Computed values

tetragonal As3Ga2In (I-4m2), under biaxial strain of +1.6% in the (001) plane, other dimensions fixed by CHGNet 0.3.0 (machine-learned potential) (remark: without LO-TO splitting) -> highest optical phonon frequency at Γ 169 cm⁻¹
orthorhombic CuSScTe (Pmm2), -2% axial strain in the [001] direction by r2SCAN -> V/N 22 A^3/atom
hexagonal tungsten sulfide selenide (WSeS) (P-6m2) by PBE+D3(BJ) -> lattice parameter along the a axis 3.215 angstrom, lattice parameter c 24.95 angstrom, crystal density 8.771 g/cm^3, average nearest-neighbour interatomic distance 2.462 angstrom
orthorhombic B4N3P (Pmm2) by PBE+D3(BJ) (remark: doubtful) -> mh* (harmonic average over directions) 0.437 m_e
tetragonal ordered PbZr0.5Ti0.5O3 (P4mm), -2.4% (110) biaxial strain by PBEsol -> strain energy per atom 11.13 meV atom⁻¹, average in-plane stress (tensile positive) -5.747 GPa
hexagonal ordered LuGa0.5Al0.5O3 (P-6m2) by LDA -> CBM effective mass 0.42 m_e
trigonal NbSiTa (P3m1) by PET-OMAD-S (machine-learned potential) -> V/N 17 A^3/atom
rhombohedral elemental silver (Ag) (R-3m), -1.5% axial strain in the [1-100] direction by r2SCAN -> V/N 17 A^3/atom [measured: unstrained Ag (Fm-3m): volume 17.06 Å³/atom (diffraction)]
rhombohedral AlBi2O6Ti (R3) by PBEsol -> formation enthalpy -2.2 eV/atom
tetragonal niobium(V) fluoride (NbF5) (I4/m) by PBE+D3(BJ) -> minimum optical phonon frequency ω_min at the Γ point (imaginary modes negative) -122.5 cm⁻¹, mean electronic dielectric constant ε∞ 2.422
CoNiSi4 (C2/m) by LDA -> formation enthalpy -0.6 eV/atom
CsCl-type RbBr (Pm-3m), on the lattice of CsBr by PBE+D3(BJ) -> mean electronic dielectric constant ε∞ 2.707, direction-averaged n(0) 1.645, linear birefringence (e-ray index minus o-ray index) 0.000 [measured: unstrained RbBr (Fm-3m): electronic permittivity 2.33, refractive index 1.553 (powder, at 589 nm, grain immersion in white light)]
cubic perovskite caesium calcium fluoride (Pm-3m), under biaxial strain of +3% in the (001) plane, other dimensions fixed by HSE06@PBE -> calculated E_gap 8.6 eV
cubic AuCuNiZn (F-43m) by PBEsol -> formation enthalpy -0.1 eV/atom
Sn5Ge11 (P3m1), at 1 GPa by GFN1-xTB (tight binding) -> V/N 26 A^3/atom
monoclinic ordered Sn0.25Si0.75O2 (C2) by rigid-ion Morse (force field) -> V/N 15 A^3/atom